When Mg2ScO2(BO3) [P2/m] is calculated with PBE, the formation energy is -2.88 eV/atom.
We ran r2SCAN+U on bismuth iron oxide (BiFeO3) [P213] and found that its bulk modulus is 100 GPa. Experimentally, BiFeO3 (R3c) has a bulk modulus of 100 GPa (powder, synchrotron XRD in a diamond anvil cell at room temperature).
We ran r²SCAN on Fe9Ge3O16 [Pm] and found that its largest atomic moment is 3.57 μB, its magnetisation is 1.12 T, its size of the spin polarisation at Fermi level is 100 % and its lead of parallel spins over the best other order is -82 meV per magnetic atom.
We ran PBE on Gd3Zn11 intermetallic [Immm] and found that its largest atomic moment is 7.06 μB, its magnetisation is 0.99 T, its size of the spin polarisation at Fermi level is 23 % and its lead of parallel spins over the best other order is 1 meV per magnetic atom.
We ran r2SCAN+U on Mn5TeO8 [R-3m] and found that its volume is 12.5 Å³/atom.
When SrGeO3 [Pm-3m] is calculated with r2SCANh, the theoretical band gap is 1.98 eV. In experiments on it, the band gap is 2.7 eV (cubic perovskite).
We ran r2SCAN+rVV10 on cesium thorium protactinium selenide (CsThPaSe5) [Amm2] and found that its formation energy is -1.66 eV/atom.
When Ba2MnCrO6 [Fm-3m] is calculated with r2SCAN+U, the volume is 12.0 Å³/atom.
We ran r²SCAN on ytterbium zirconium oxide (Yb2Zr3O8) [C2/m] and found that its magnetic moment is 0.00 μB/atom.
We ran r2SCAN+U on magnesium vanadium fluoride (MgVF6) [P-1] and found that its formation energy is -3.34 eV/atom.
We ran r2SCAN+U on lithium iron niobium oxide (Li3FeNbO5) [C2/c] (remark: the magnetic order is undecided) and found that its largest atomic moment is 3.47 μB, its magnetisation is 0.50 T and its lead of parallel spins over the best other order is 0.0 meV per magnetic atom.
We ran r2SCAN+U+rVV10 on K2LiVCl6 [C2/m] and found that its density is 2.43 g/cm³ and its energy above competing phases is -11 meV/atom.
We ran r²SCAN on YPtGa4 intermetallic [Cmcm] and found that its volume is 18.1 Å³/atom.
We ran PBE on K2CuVSe4 [Fddd] and found that its volume is 28.8 Å³/atom. When it is measured, the volume is 27.39 Å³/atom (293 K, diffraction).
When lithium nickel fluoride (Li2Ni3F8) [R-3m] is calculated with r2SCAN+U, the density is 3.92 g/cm³ and the energy above competing phases is 49 meV/atom.
We ran r²SCAN on cesium bismuth oxide (CsBiO3) [R-3] and found that its volume is 20.2 Å³/atom.
We ran HSE06 on lanthanum europium iron oxide (LaEuFe2O6) [Pmn21] and found that its largest atomic moment is 5.89 μB, its magnetisation is 0.59 T and its lead of parallel spins over the best other order is -140 meV per magnetic atom.
When Tl3Al2F9·2H2O [C2] is calculated with r²SCAN, the volume is 13.6 Å³/atom.
We ran r²SCAN on a (111) slab of La3Tl intermetallic [Pm-3m] and found that its surface energy is 0.77 J/m2.
We ran r²SCAN on sodium strontium iron oxide (NaSrFe2O6) [P4/mmm] and found that its largest atomic moment is 2.89 μB, its magnetisation is 0.84 T, its size of the spin polarisation at Fermi level is 42 % and its lead of parallel spins over the best other order is 47.1 meV per magnetic atom.
When RbTaO2(SeO4) [P21/m] is calculated with r²SCAN, the formation energy is -1.89 eV/atom.
We ran HSE06 on Rb2NaLaAs2 [Ibam] and found that its theoretical band gap is 1.56 eV.
We ran r2SCAN+rVV10 on Sc2CS [P63/mmc] and found that its volume is 15.2 Å³/atom.
When strontium lanthanum vanadium oxide (Sr5La2V2O11) [I4/mmm] is calculated with r2SCAN+U, the formation energy is -3.14 eV/atom.
We ran r²SCAN on Co8Al intermetallic [I4/mmm] and found that its magnetic moment is 1.53 μB/atom.
When calcium titanium oxide (CaTiO3) [R-3c] is calculated with r²SCAN, the volume is 11.2 Å³/atom. When CaTiO3 (Pnma) is measured, the volume is 11.18 Å³/atom (298 K, diffraction).
When Sr2NbMoO6 [C2] is calculated with r²SCAN, the magnetisation is 0.00 T and the lead of parallel spins over the best other order is -245 meV per magnetic atom.
When BaZnF4 [I41/a] is calculated with HSE06, the formation energy is -3.27 eV/atom.
When Na2Ca2(O2)3 [I213] is calculated with r²SCAN, the formation energy is -1.71 eV/atom.
When MgGa2S4 [I-4] is calculated with an optimally tuned hybrid (PBE-based), the tuned share of exact exchange at short range is 31.9 % and the spread of the Wannier function that it's tuned on is 1.90 Å².
We ran r2SCAN+U on TlFe3O6 [P312] and found that its volume is 14.8 Å³/atom.
We ran r2SCAN+rVV10 on Ni3GeBiS2 [C2/m] and found that its magnetic moment is 0.00 μB/atom.